DFT results

GeTeSe4 (C2/m); r²SCAN+rVV10; calculated band gap Eg: 0.20 eV
WFeBi2 (P-3m1, #164); r²SCAN+rVV10; calculated band gap Eg: 0.00 eV
TiFeGe (Pnma, #62); DFT (r2SCAN); calculated band gap Eg: 0.00 eV
SrAl2Sb2O7 (R32, #155); hybrid DFT (HSE06); calculated band gap Eg: 4.38 eV
Y2Fe3CoGe4 (P-4m2, #115); DFT (r2SCAN); calculated band gap Eg: 0.00 eV
Ba2MnF7 (P2_1/c, #14); r²SCAN+U; calculated band gap Eg: 1.96 eV
cubic Sc2O3 (Ia-3, #206); r²SCAN+U; calculated band gap Eg: 4.44 eV; vs lab value: band gap 6.3 eV
MgThN2 (R-3m); DFT (r2SCAN); calculated band gap Eg: 1.91 eV
HfIn (Cmcm, #63), non-spin-polarized; DFT (r2SCAN); calculated band gap Eg: 0.00 eV
Mn3AlAs3 (P42/mnm); r²SCAN+rVV10; calculated band gap Eg: 0.66 eV
LiInS2 (Pnnm, #58); hybrid DFT (HSE06); calculated band gap Eg: 2.02 eV; vs lab value: LiInS2 (orthorhombic wurtzite-type (beta-NaFeO2 type), Pna21): band gap 3.57 eV (single crystal, 300 K, optical absorption edge)
HgAs4 (P2_1/c, #14); hybrid DFT (HSE06); calculated band gap Eg: 0.54 eV